{"formula": "monoclinic Sc3Al2InN6", "sg": "Cm, monoclinic", "xc": "r2SCAN", "average volume per atom [A^3/atom]": 10.8}
{"formula": "orthorhombic Nb3N5", "sg": "Cmcm, orthorhombic", "xc": "PBE", "average volume per atom [A^3/atom]": 13.0}
{"formula": "monoclinic HfNbMo2Co4Si4", "sg": "Pm, monoclinic", "xc": "LDA", "average volume per atom [A^3/atom]": 12.6}
{"formula": "orthorhombic LaFe2AsN", "sg": "Cmcm, orthorhombic", "xc": "PET-OMat-S (machine-learned potential)", "average volume per atom [A^3/atom]": 14.7}
{"formula": "cubic NaSn3", "sg": "Pm-3m, cubic", "xc": "MACE-MPA-0 (machine-learned potential)", "average volume per atom [A^3/atom]": 26.6}
{"formula": "tetragonal NbPO5", "sg": "P4/nmm, tetragonal", "xc": "MACE-MPA-0 (machine-learned potential)", "average volume per atom [A^3/atom]": 12.8, "observed": "NbPO5 (P4/n): volume = 11.97 Å³/atom (diffraction)"}
{"formula": "rhombohedral ordered In0.5Ga0.5Sb0.5P0.5", "sg": "R3m, rhombohedral", "xc": "PET-MAD-S 1.6 (machine-learned potential)", "average volume per atom [A^3/atom]": 27.4}
{"formula": "orthorhombic FeNi3B4", "sg": "Amm2, orthorhombic", "xc": "PBEsol", "average volume per atom [A^3/atom]": 7.8}